Simulation summary

- orthorhombic ordered Cs0.5Rb0.5Cl0.75Br0.25 (Pmm2), neutral missing chlorine atom (V_Cl) (next to 2 Br, 4 Cl, 4 Cs and 4 Rb), under +0.8% of biaxial strain in the (100) plane ({110} on the underlying tetragonal axes), 32-atom cell, from the pure elements: MACE-MPA-0 (machine-learned potential) E_f 3.39 eV
- B27 TiSi: PBE N(E) within ~0.4 eV of EF 0.398 states/eV per atom
- KSbO3 (R-3): PBEsol formation energy from the elements -1.73 eV per atom
- trigonal Rh3Si2(0001) slab (P-3m1), 5.0 Å film: PBEsol work function φ 4.57 eV
- ScSbSeTe2, freestanding sheet: r²SCAN+rVV10 ionization potential (IP) 5.34 eV
- InAl2GaO6 (R3): MACE-MPA-0+D3(BJ) (machine-learned potential) elastic Debye temperature θD 664.5 K
- HfWCo (Fmmm), (110) surface, 6.4 Å film: PBEsol mean nearest-neighbour distance 2.511 Å, slab thickness between the outermost nuclei 4.915 Å, shortest interatomic distance 2.450 Å
- orthorhombic ordered Sn0.25Si0.75(010) slab (Fmm2), 9.7 Å film, hydrogen-capped: PBE ionization potential (IP) 4.54 eV
- monoclinic Ti2GaSeS2(100) slab (C2), 3.5 Å film: PBE N(E) within ~0.2 eV of EF 0.716 states/eV per atom
- tetragonal YB2C2 (P4/mbm): PET-OMat-S (machine-learned potential) formation energy from the elements -0.50 eV per atom
- 1T-HfSe2 (P-3m1), freestanding sheet, 2 layers: PBE+D3(BJ) calculated minimum direct band gap 1.412 eV; vs experiment: bulk HfSe2 (1T, P-3m1): smallest direct gap 2.02 eV (reflectivity)
- trigonal Ta3Nb2VN6 (P3), neutral missing niobium atom (Va_Nb) (3-fold site), 36-atom cell, from the pure elements: r2SCAN (remark: doubtful: it includes the strain energy of another functional's geometry) E_f 5.09 eV
- L21 LaAg2In: PBEsol N(E) within ~0.4 eV of EF 0.453 states/eV per atom
- hexagonal Mg7Li (P-6m2), lead at the magnesium position (Pb_Mg) (site 2 of 3), 1 in 21: r²SCAN+rVV10 N(E) within ~0.4 eV of EF 0.336 states/eV per atom
- tetragonal IrO2(001) slab (P42/mnm), 9.5 Å film: PBEsol surface energy σ 2.74 J/m2
- LiZn, (111) film, about 14 Å thick: PBEsol work function φ 2.98 eV